DFT (r2SCAN) run on aluminum molybdate (R-3) finished: formation energy = -2.46 eV/atom
r²SCAN+rVV10 run on RbCdPO4 (P63) finished: density = 4.19 g/cm³, cohesive energy = 4.66 eV/atom
DFT (r2SCAN) run on LaNiIn4 (Cmcm) finished: density = 7.91 g/cm³, energy above competing phases = -26 meV/atom, cohesive energy = 3.52 eV/atom, states at Fermi level = 0.37 per eV per atom
DFT (r2SCAN) run on nickel digermanide (Cmce) finished: density = 7.62 g/cm³, energy above competing phases = 89 meV/atom, cohesive energy = 4.22 eV/atom, states at Fermi level = 0.37 per eV per atom
DFT (r2SCAN) run on zirconium diphosphate (Pnnm) finished: formation energy = -2.84 eV/atom
DFT (r2SCAN) run on In2CrGeO8 (Amm2) finished: formation energy = -1.76 eV/atom
DFT (r2SCAN) run on SrV2Al20 (Fd-3m) finished: formation energy = -0.17 eV/atom
r²SCAN+rVV10 run on silver metasilicate (P212121) finished: volume = 13.2 Å³/atom [measured: volume 13.35 Å³/atom (diffraction)]
DFT (r2SCAN) run on BaIrAl (P4/nmm), no spin finished: calculated band gap = 0.00 eV
HSE06 trap levels in multiphonon rate equations with Poisson's equation run on three-coordinated fluorine in 2-nm-thick HfO2 on top of 1.1-nm-thick SiO2 with a dipole potential step of +0.2 V finished: log10 of the threshold drift in mV = -0.980
effective-mass theory with HSE06 parameters run on GaP doped with Be to 1×10¹³ cm⁻³ at a strain of +0.6% finished: rms radius = 2.50 nm
DFT (r2SCAN) run on CsCl-type HfCo finished: volume = 15.9 Å³/atom [measured: volume 15.84 Å³/atom (diffraction)]
r²SCAN+rVV10 run on NiTi2Te4(001) (C2/m) finished: surface energy = 0.41 J/m2
RPBE run on ThIr2Al3(10-10) (P6/mmm) finished: adsorption energy of C by RPBE = 1.87 eV
r²SCAN+rVV10 run on Sr2SnP2 (Pnma) finished: density = 3.95 g/cm³, cohesive energy = 3.85 eV/atom
RPBE run on La2Ru5B4(010) (Fmmm) finished: barrier to splitting gaseous N2 in RPBE = 1.71 eV, barrier to splitting adsorbed N2 in RPBE = 2.08 eV, adsorption energy of whole N2 in RPBE = -1.13 eV, energy of N2's fragments side by side in RPBE = -0.33 eV
hybrid DFT (HSE06) run on PbCuI3 (P63mc) finished: calculated least direct gap = 2.11 eV
DFT (r2SCAN) run on Si4BAsO12 (P1) finished: electronic permittivity by r2SCAN = 2.62
DFT (r2SCAN) run on AcRuGa2 (Cmcm) finished: volume = 22.1 Å³/atom
r²SCAN run on CdTe grown at 1000 °C with anion share 1, incorporating 50% ZnTe and 10^17.25 lithium atoms per cm³ (remark: in holes, at the solubility limit) finished: log10 of the doping limit per cm³ = 20.50
DFT (r2SCAN) run on Ti4GeN3 (P63/mmc) finished: volume = 11.1 Å³/atom
DFT (r2SCAN) run on TaVO5 (Pnma) finished: bulk modulus = 124 GPa
DFT (r2SCAN) run on Zr2Pt2GaSb (P-4m2) finished: volume = 20.7 Å³/atom
r²SCAN+rVV10 run on TbAlCl6 (R-3) (remark: 4f moments left out) finished: magnetic moment = 0.00 μB/atom
DFT (PBE) run on KPt2 (P6/mmm) finished: density = 8.62 g/cm³, cohesive energy = 3.88 eV/atom, states at Fermi level = 1.35 per eV per atom
DFT (PBE) run on CsNi5SnSe2(001) (P4/mmm), no spin finished: surface energy = 0.20 J/m2
PET-MAD, by classical dynamics run on Na4SnO3 (Cc), element: Na, temperature: 600, vacancies: 2 (remark: an upper limit) finished: log10 of Na's tracer diffusion coefficient (or its upper limit) at 600 K with 2% of its sites empty, in dynamics under a universal potential = -8.08 cm²/s, log10 of Na's ionic conductivity (or its upper limit) at 600 K with 2% of its sites empty, in dynamics under a universal potential = -3.10 S/cm
PET-MAD, on a structure that it relaxed and DFT didn't run on Sr3NiCu2(001) (C2/m) finished: adsorption energy of H by a learned potential, which relaxed the structure = -0.54 eV, adsorption energy of N by a learned potential, which relaxed the structure = -0.63 eV, adsorption energy of H less that of N by a learned potential, which relaxed the structure = 0.09 eV
r²SCAN+rVV10 run on LaScSb (I4/mmm) finished: volume = 28.6 Å³/atom
optB86b-vdW run on TlBiF8 (Cmmm) finished: magnetic moment = 0.00 μB/atom
HSE06 configuration-coordinate curves (equal parabolas), with PBE+U band edges corrected to HSE06 run on mercury in Al8Ga22In6N36 finished: barrier to hole capture = 0.433 eV
DFT (r2SCAN) run on ZrIrCuSn (F-43m) finished: magnetic moment = 0.00 μB/atom